Calculated properties

LDA run on PbF2 in Fm-3m finished: volume = 16.3 Å^3/atom; vs experiment: volume = 18.02 Å³/atom (diffraction)
HSE03 run on BaGeP in P-6m2 finished: volume = 27.2 Å^3/atom
PBEsol run on AgVO3 in R-3 finished: volume = 11.6 Å^3/atom; vs experiment: AgVO3 (C2/c): volume = 14.08 Å³/atom (diffraction)
PBEsol run on 3C-GeC finished: volume = 11.9 Å^3/atom
HSE06 run on V4MoC4 in I4/m finished: volume = 9.8 Å^3/atom
r²SCAN+D4 run on β-Ca3N2 finished: volume = 18.0 Å^3/atom
r2SCAN run on BaP2 in I41/amd finished: volume = 25.0 Å^3/atom
PBEsol run on TiVSi2 in Pmc21 finished: volume = 13.7 Å^3/atom
HSE06 run on SrCaSb in I4/mmm finished: volume = 34.7 Å^3/atom
r²SCANh run on InGaAl2As2Sb2 in P2 finished: volume = 27.1 Å^3/atom
r²SCAN-L run on Ta2Zr5 in I4/mmm finished: volume = 21.9 Å^3/atom
PBEsol run on CuSbSe in Pnma finished: volume = 24.2 Å^3/atom